Simulation summary

Compound  Space group  System  experimental value  Method  Remark  Result
Cd2SSe  P4/mmm  started as Pmm2  -  TPSS  -  total energy with respect to the P4/mmm structure 0.00 meV per atom
MnFePt6  Fm-3m  on the lattice of MnFeNi6  -  PET-OMat-S (machine-learned potential)  -  Voigt–Reuss–Hill shear modulus 287.5 GPa; aggregate Young's modulus Y (VRH) 776.4 GPa; C11 1095 GPa; C12 747.2 GPa; C44 402.8 GPa; polycrystalline Poisson's ratio ν (Hill average) 0.350
TiSi2C3  P63mc  -  -  HSE03  -  calculated VBM–CBM gap 1.71 eV
Nb2Mo4IrPt  Pm  +0.8% uniaxial strain along [010]  -  PW91  -  average volume per atom 16.3 A^3/atom
GeSiO4  C2  -0.5% uniaxial strain along [001]  -  rSCAN  -  average electron effective mass 0.61 m_0
MnCoNi2  Pmmm  +0.5% uniaxial strain along [001]  -  PW91  -  total magnetic moment per atom 0.00 μB/atom
cadmium indium selenide (CdIn2Se4)  I-42m  at 1.5 GPa  -  PET-OMat-S (machine-learned potential)  -  average volume per atom 28.7 A^3/atom
Pb2Si4CGe5  P3m1  at 4.5 GPa  -  r2SCAN+rVV10  -  relative volume change -7.118 %
Na2FeO3  Cmc21  +1% biaxial strain in the (001) plane, other dimensions held  -  LDA+U  -  maximum local spin moment 3.210 μB; strain energy 1.313 meV per atom; average in-plane normal stress (+ tensile, − compressive) 1.536 GPa
NaZnAs  P4/nmm  +1.5% biaxial strain in the (001) plane  -  DFT-r2SCAN  -  average volume per atom 20.6 A^3/atom
ZnGeN2  R3m  -  ZnGeN2 (Pna21): highest zone-centre phonon = 785.9 cm⁻¹ (single crystal, polarized micro-Raman)  MACE-MPA-0 (machine-learned potential)  without LO-TO splitting  top zone-centre optical mode 712 cm^-1
bismuth trisulfide (Bi2S3)  -  two-dimensional structure  -  DFT-PBE  -  formation energy per atom -0.35 eV atom⁻¹